## YRh2Ga2 (P4/nmm), (1 0 0) surface, 4.2 Å thick film
r2SCAN meta-GGA results
theoretical bandgap: 0.00 eV

## Cu2ZnIn2Se2S3 (Cm)
r2SCAN+D4 results
remark: doubtful: the gap is so narrow that the bands may be crossed or inverted
theoretical bandgap: 0.12 eV

## SnPbO3 (R-3)
rev-vdW-DF2 results
theoretical bandgap: 3.00 eV
measured: SnPbO3 (Fd-3m): band gap = 2.8 eV (powder, UV-vis diffuse reflectance)

## lithia (P4_2/mnm), (1 0 0) surface, 10.7 Å thick film
sX-LDA results
theoretical bandgap: 3.33 eV
measured: bulk Li2O (Fm-3m): band gap = 8.0 eV (single crystal)

## ScAgSe2 (P-3m1), (10-10) surface, 13.4 Å thick film
LAK results
theoretical bandgap: 1.37 eV

## Sr2InSn (Fm-3m), (1 1 0) surface, 8.5 Å thick film
HSE06 hybrid DFT results
theoretical bandgap: 0.00 eV

## RaBe2P2 (I4/mmm), (100) surface, 7.5 Å film
HSE06 hybrid DFT results
theoretical bandgap: 0.84 eV

## In2SeS (Pmn2_1)
HISS+SOC results
theoretical bandgap: 2.41 eV

## Zr5CdPb3 (P6_3/mcm)
HSE06 hybrid DFT results
theoretical bandgap: 0.00 eV

## stillwellite-type lead borophosphate
HSE06 hybrid DFT results
theoretical bandgap: 6.05 eV

## RbVCl6 (C2/m), (0 1 0) surface, 10.3 Å thick film
r2SCAN meta-GGA results
theoretical bandgap: 1.10 eV

## MgCN2 (P63/mmc), (11-20) surface, 4.9 Å film
HSE06 hybrid DFT results
theoretical bandgap: 3.91 eV

## PbCuF4 (C2/m), (0 1 0) surface, 8.6 Å thick film
GGA-PBEsol results
remark: doubtful
theoretical bandgap: 0.17 eV

## Ca6GaAl (I4/mmm)
DFT-LDA results
theoretical bandgap: 0.00 eV

## Rb2OsCl4Br2 (I4/mmm), (1 0 0) surface, 10.7 Å thick film
HSE06 hybrid DFT results
theoretical bandgap: 1.29 eV

## Ge2Si5C (Cm), (0 1 0) surface, 3.7 Å thick film
HSEsol results
theoretical bandgap: 0.57 eV